Computed values

| Crystal | Space group | Theory | Remark | Volume [Å³ per atom] | experiment |
|---|---|---|---|---|---|
| B11 AgZr | - | vdW-DF-cx | - | 19 | volume = 19.85 Å³/atom (diffraction) |
| full-Heusler TiRu2Ge | - | r²SCANh | - | 14 | - |
| YCu2 | Imma | PBE | - | 18 | volume = 18.07 Å³/atom (diffraction) |
| Cs2Ag2TiS4 | P42/mcm | PBEsol | - | 27 | volume = 27.35 Å³/atom (153 K, diffraction) |
| rock salt YN | - | BEEF-vdW | - | 15 | volume = 14.50 Å³/atom (diffraction) |
| B4C | Cm | BEEF-vdW | - | 7 | - |
| Hg6Cs2S7 | P4_2nm | r²SCAN+D3 | - | 27 | volume = 27.62 Å³/atom (215 K, diffraction) |
| rhombohedral TiF3 | R-3c | vdW-DF-cx | - | 15 | volume = 14.53 Å³/atom (diffraction) |
| C14 Al2Zr | P6_3/mmc | rVV10 | - | 18 | - |
| YCl3 | C2/m | MACE-MPA-0 (a learned potential that was trained on PBE), at its own relaxed structure and not DFT's | - | 37 | volume = 31.05 Å³/atom (diffraction) |
| AlCl3 | C2/m | r²SCANh | - | 23 | volume = 22.09 Å³/atom (diffraction) |
| Ir2La | Fd-3m | r²SCAN+D4 | - | 19 | volume = 18.92 Å³/atom (diffraction) |
| YbCl2 | Pbca | r²SCAN | - | 25 | volume = 25.61 Å³/atom (diffraction) |
| CuBaB2O5 | C2 | r²SCAN0 | - | 13 | volume = 13.04 Å³/atom (diffraction) |
| AlCr2C MAX phase | - | PBE0 | - | 11 | - |
| Sn3Lu5 | P6_3/mcm | PBEsol | - | 25 | - |
| geikielite (MgTiO3) | R-3 | PET-MAD (a learned potential that was trained on r²SCAN), at its own relaxed structure and not DFT's | - | 10 | volume = 10.25 Å³/atom (diffraction) |
| A15 SnV3 | - | PBEsol | - | 15 | volume = 15.39 Å³/atom (diffraction) |
| NdB6 | Pm-3m | HSE06+D3 | - | 10 | volume = 10.05 Å³/atom (diffraction) |
| Ag2RbSbS4 | P3_221 | LAK | - | 28 | volume = 26.49 Å³/atom (diffraction) |
| Nb2Bi2SrO9 | Cmc2_1 | rVV10 | - | 14 | volume = 13.53 Å³/atom (diffraction) |
| CdSmCsSe3 | Cmcm | SCAN | - | 33 | volume = 31.66 Å³/atom (153 K, diffraction) |
| CdI2-type TiCl2 | - | r²SCAN0 | - | 24 | - |
| NiTa2S5 | Cmcm | revPBE | it relaxed far from the starting structure | 29 | - |